First-principles data

When SmCrO3 in Pnma is calculated with HSE06+D3, the a-axis length is 5.472 angstrom, the lattice constant b is 7.570 angstrom and the c is 5.299 angstrom. When SmCrO3 (Pnma) is measured, a = 3.812 Å (perovskite, cubic or pseudocubic cell, on the paper's own axes).
When orpiment (As2S3) in P21/c is calculated with MS2, the a-axis length is 4.482 angstrom, the lattice constant b is 10.354 angstrom, the c is 12.083 angstrom and the lattice angle β is 111.41 degrees. As measured, As2S3 (P21/c) has a = 4.22, b = 9.57, c = 11.46 Å (monoclinic layered orpiment, powder XRD, on the paper's own axes).
We ran vdW-DF2 on cubic La2O3 in Ia-3 and found that its a-axis length is 11.610 angstrom. When La2O3 (Ia-3) is measured, a = 11.37 Å (cubic C-type (bixbyite)).
When rock-salt GeTe is calculated with HSEsol, the a-axis length is 5.894 angstrom. In the lab, it shows a = 6.01 Å (rocksalt).
We ran r2SCAN-L on CdSiP2 in I-42d and found that its a-axis length is 5.709 angstrom and its c is 10.443 angstrom. In the lab, it shows a = 5.678 Å.
We ran r2SCAN-L on tetragonal Co<sub>2</sub>B in I4/mcm and found that its a-axis length is 4.939 angstrom and its c is 4.282 angstrom. Experimentally, it has a = 5.01, c = 4.21 Å (CuAl2 type (C16)).
When UAs2 in P4/nmm is calculated with DFT-PBEsol, the a-axis length is 3.910 angstrom and the c is 7.910 angstrom. Experiment gives UAs2 (P4/nmm) a = 3.962, c = 8.132 Å (Cu2Sb type).
When monoclinic In<sub>2</sub>Li<sub>2</sub>GeS<sub>6</sub> in Cc is calculated with DFT (r2SCAN), the a-axis length is 12.299 angstrom, the lattice constant b is 7.163 angstrom, the c is 12.246 angstrom and the lattice angle β is 110.04 degrees. Measurements on it find a = 12.165, b = 7.084, c = 12.131 Å (single crystal, 296 K, single-crystal diffraction, on the paper's own axes).
When wulfenite (MoPbO<sub>4</sub>) in I4<sub>1</sub>/a is calculated with PBE+U, the a-axis length is 5.514 angstrom and the c is 12.299 angstrom. In experiments on MoPbO4 (I41/a), a = 5.435, c = 12.11 Å (wulfenite).
When delta-MoN in P6<sub>3</sub>mc is calculated with LAK, the a-axis length is 5.799 angstrom and the c is 5.685 angstrom. Measurements on it find a = 5.725, c = 5.608 Å (hexagonal, superstructure cell with doubled axes).
When orthorhombic Ba<sub>5</sub>B<sub>3</sub>O<sub>9</sub>F in Pnma is calculated with SCAN, the a-axis length is 7.609 angstrom, the lattice constant b is 14.791 angstrom and the c is 10.283 angstrom. In experiments on Ba5B3O9F (Pnma), a = 7.608, b = 14.83, c = 10.287 Å (293 K, diffraction, on the paper's own axes).
When AuCd-type PtMo is calculated with optB86b-vdW, the a-axis length is 4.481 angstrom, the lattice constant b is 2.737 angstrom and the c is 4.942 angstrom. When it is measured, a = 4.475, b = 2.729, c = 4.914 Å (on the paper's own axes).